1. Ta2MoN3 (R32), -1% uniaxial strain along [0001]: HSE06 density of electronic states g(E) within roughly 0.2 eV on either side of the Fermi level 0.297 states/eV per atom, E_strain 2.342 meV/atom, uniaxial stress (+ tensile, − compressive) -7.677 GPa
2. BeMgSi2As4 (I-4): rSCAN reciprocal of the direction-averaged inverse hole effective mass 0.267 mₑ
3. Ni3Sn (Pm-3m), on the lattice of Ni3Ga: PBEsol calculated band gap 0.00 eV; vs experiment: unstrained Ni3Sn (P63/mmc): band gap = 0 eV (a metal, no gap)
4. Zn3Mg3S4Te2 (P3m1): rev-vdW-DF2 (remark: doubtful: the gap is so narrow that the bands may be crossed or inverted) calculated band gap 0.10 eV
5. indium mononitride (InN) (F-43m), +2.4% axial strain along [111] at fixed cross-section: HSE06 calculated minimum direct band gap 0.349 eV; vs experiment: unstrained InN (zincblende, F-43m): band gap = 0.61 eV (direct)
6. BaPdO3 (C2/m): PBEsol mean atomic volume 14.6 Å³ per atom
7. dinickel boride (Ni2B) (I4/mcm), +2.4% axial strain along [001] at fixed cross-section: PBEsol density of electronic states g(E) within roughly 0.2 eV on either side of the Fermi level 0.600 states/eV per atom, E_strain 5.812 meV/atom, uniaxial stress (+ tensile, − compressive) 8.905 GPa
8. ZrNa2Li2S3Se (P1): PET-OMat-S (machine-learned potential) ΔHf -1.25 eV/atom
9. Ag8ScHf (P4/m): OFR2 density of electronic states g(E) within roughly 0.2 eV on either side of the Fermi level 0.233 states/eV per atom
10. NbMo2Se2Te4 (P3m1): vdW-DF3-opt1 ΔHf -0.44 eV/atom
11. Sn2CdBeSb3As (Cm): PBEsol longitudinal acoustic velocity (polycrystalline average) 3.842 km s⁻¹, S-wave velocity of the polycrystalline material 2.103 km s⁻¹, θD^el 227.1 K
12. Li4NCl (R-3m), (0001)-plane biaxial strain: +1%, cell clamped out of plane: PBE0@PBE calculated minimum direct band gap 3.729 eV